Calculated properties

crystal	space group	functional	remark	result	lab value
12R-Rb2LiFeF6	R-3m	r²SCAN+U	-	calculated min. direct gap 3.50 eV; calculated Eg^SOC 3.50 eV	-
Cd2SiP4O14	C2/c	hybrid DFT (HSE06)	-	calculated min. direct gap 6.26 eV; calculated Eg^SOC 6.19 eV	-
Pb2OF2	P42/nmc	hybrid DFT (HSE06)	-	calculated min. direct gap 4.08 eV; calculated Eg^SOC 3.61 eV	-
chalcopyrite CdSnP2	I-42d	hybrid DFT (HSE06)	-	calculated min. direct gap 1.15 eV; calculated Eg^SOC 1.14 eV	band gap 1.17 eV (chalcopyrite, 298 K, direct), band gap 1.17 eV (chalcopyrite, direct, lowest interband transition A)
CuGaSnS4	I-4	hybrid DFT (HSE06)	-	calculated min. direct gap 2.09 eV; calculated Eg^SOC 2.09 eV	-
LiGe2N3	Imm2	hybrid DFT (HSE06)	-	calculated min. direct gap 3.40 eV; calculated Eg^SOC 3.22 eV; density ρ 4.91 g/cm3; signed distance to the hull of all other phases (positive above) 34 meV atom⁻¹	LiGe2N3 (Cmc21): band gap 4.16 eV
CuK5As2	P63/mmc	hybrid DFT (HSE06)	-	calculated min. direct gap 1.05 eV	-
LaSr2SbO6	P21/c	hybrid DFT (HSE06)	-	calculated min. direct gap 5.72 eV; calculated Eg^SOC 5.51 eV	-
Fe2YBaO5	Pmma	hybrid DFT (HSE06)	-	calculated min. direct gap 2.05 eV; density ρ 5.96 g/cm3; signed distance to the hull of all other phases (positive above) 23 meV atom⁻¹	-
AlNaTe2	I4/mcm	hybrid DFT (HSE06)	-	calculated min. direct gap 2.07 eV; calculated Eg^SOC 1.97 eV; density ρ 4.34 g/cm3; signed distance to the hull of all other phases (positive above) 14 meV atom⁻¹	-
HgMgSe2	Pmn21	hybrid DFT (HSE06)	-	calculated min. direct gap 1.32 eV; calculated Eg^SOC 1.26 eV	-
VMgCuO4	Cmcm	hybrid DFT (HSE06)	-	calculated min. direct gap 2.87 eV	-
Ti2Pr2O5S2	I4/mmm	hybrid DFT (HSE06)	4f levels left out	calculated min. direct gap 2.05 eV; calculated Eg^SOC 1.97 eV	-
1T-platinum disulfide	P-3m1	hybrid DFT (HSE06)	-	calculated min. direct gap 2.00 eV	-
Ta2As4O11	P-1	hybrid DFT (HSE06)	-	calculated min. direct gap 4.45 eV	-
alpha-ZnP2O6	C2/c	hybrid DFT (HSE06)	-	calculated min. direct gap 7.07 eV; density ρ 3.55 g/cm3; signed distance to the hull of all other phases (positive above) 10 meV atom⁻¹	ZnP2O6 (amorphous): density 2.88 g/cm³ (melt-quenched glass)
HgAg2SiSeS3	Cm	hybrid DFT (HSE06)	-	calculated min. direct gap 1.58 eV	-
Li2TeS3	P21/c	hybrid DFT (HSE06)	-	calculated min. direct gap 1.65 eV	optical gap 1.95 eV (at an unstated temperature, from the optical absorption spectrum)
Ba2Ta6O21Te2	C2/m	hybrid DFT (HSE06)	-	calculated min. direct gap 4.45 eV; calculated Eg^SOC 4.32 eV	-
Ga2CdGeN4	I-42m	hybrid DFT (HSE06)	-	calculated min. direct gap 2.44 eV	-
SnBr2F2	C2/c	hybrid DFT (HSE06)	-	calculated min. direct gap 3.43 eV; calculated Eg^SOC 3.18 eV	-
Sb2TeSe2	R-3m	hybrid DFT (HSE06)	-	calculated min. direct gap 0.76 eV	-
beta-lithium orthotantalate	-	hybrid DFT (HSE06)	-	calculated min. direct gap 6.38 eV; calculated Eg^SOC 6.26 eV; density ρ 5.92 g/cm3; signed distance to the hull of all other phases (positive above) -21 meV atom⁻¹	smallest direct gap 4.85 eV (diffuse reflectance)
SnCdSbAs	Cc	hybrid DFT (HSE06)	-	calculated min. direct gap 0.18 eV	-
copper aluminum oxide (CuAlO2)	I-42d	hybrid DFT (HSE06)	-	calculated min. direct gap 1.64 eV; density ρ 4.61 g/cm3; signed distance to the hull of all other phases (positive above) 155 meV atom⁻¹	CuAlO2 (rhombohedral, R-3m): density 5.104 g/cm³ (X-ray)
zincblende cadmium selenide	-	hybrid DFT (HSE06)	-	calculated min. direct gap 1.52 eV; calculated Eg^SOC 1.39 eV	band gap 1.68 eV (zincblende, 300 K, direct), band gap 1.7 eV (sphalerite, 300 K, direct)
Sc2CdO4	Fd-3m	hybrid DFT (HSE06)	-	calculated min. direct gap 4.54 eV	-
InSe2	C2/m	hybrid DFT (HSE06)	-	calculated min. direct gap 1.19 eV	-
C2O3F2	P212121	hybrid DFT (HSE06)	-	calculated min. direct gap 7.40 eV	-
olivine-type Ca2GeS4	-	hybrid DFT (HSE06)	-	calculated min. direct gap 3.74 eV; calculated Eg^SOC 3.69 eV	-
Ag2BeSiSe4	Pc	hybrid DFT (HSE06)	-	calculated min. direct gap 2.53 eV; calculated Eg^SOC 2.47 eV	-
CuBiS2	Pnma	hybrid DFT (HSE06)	-	calculated min. direct gap 1.49 eV	band gap 1.65 eV